DFT results

monoclinic Li$_3$Fe$_2$(PO$_4$)$_3$ [P2$_1$/c, monoclinic]
functional: r2SCAN+U
distance to the convex hull: 0.0 meV atom⁻¹
density ρ: 3.06 g/cm3

orthorhombic PdAgZn$_4$ [Cmmm, orthorhombic]
functional: r²SCAN
average partial charge on palladium by Bader partitioning: -0.62 e
average partial charge on silver by Bader partitioning: -0.28 e
average partial charge on zinc by Bader partitioning: 0.22 e

monoclinic Ag$_2$Au$_4$Sn$_3$ [C2/m, monoclinic]
functional: r²SCAN
real part of the dielectric function at 633 nm: -14
imaginary part of the relative permittivity at 633 nm: 19

orthorhombic ordered YGe$_{0.5}$Si$_{0.5}$ [Pmc2$_1$, orthorhombic]
functional: r²SCAN
formation enthalpy: -0.93 eV atom⁻¹

orthorhombic LuAu$_3$ [Pmmn, orthorhombic]
functional: r²SCAN
ρλ product along the least favorable axis: 18.2 ×10⁻¹⁶ Ω m²

cubic Sc$_3$HgO [Pm$\bar{3}$m, cubic]
functional: r²SCAN
absorption cross section per unit volume of a small sphere in water from 400 to 700 nm: 20 μm²/μm³
absorption cross section per unit volume of a small sphere in water from 700 to 1350 nm: 3.3 μm²/μm³

orthorhombic RbGd$_2$CuSe$_4$ [Cmcm, orthorhombic]
functional: r2SCAN+rVV10
atomic volume: 26.4 Å³ per atom
experiment: volume 26.63 Å³/atom (diffraction)

tetragonal Sr$_2$CuAu$_4$Ge$_3$ [P$\bar{4}$m2, tetragonal]
functional: r²SCAN
⟨V$_{Bader}$⟩(Sr): 18.7 Å^3
⟨V$_{Bader}$⟩(Cu): 15.2 Å^3
⟨V$_{Bader}$⟩(Au): 25.2 Å^3
⟨V$_{Bader}$⟩(Ge): 18.9 Å^3